Computed values

| Crystal | Symmetry | Case | Theory | Remark | Result | experiment |
|---|---|---|---|---|---|---|
| Ag2Cu2TiS4 | I-42m | - | HSE06 hybrid DFT | - | calculated band gap 2.6 eV | - |
| LaLuAg2Cu2Zn6 | No. 44 | - | PET-MAD-S 1.6 (machine-learned potential) | - | volume 17 Å³/atom | - |
| tantalum tungsten molybdenum nitride (Ta2W2MoN5) | No. 156 | +2.4% [0001] uniaxial strain | HSE06 hybrid DFT | - | volume 10 Å³/atom | - |
| MgGeO3 | No. 11 | - | r2SCAN+D3(BJ) | without LO-TO splitting | top optical phonon 880 cm-1 | MgGeO3 (R-3): highest zone-centre phonon = 722 cm⁻¹ (powder, Raman and infrared spectroscopy) |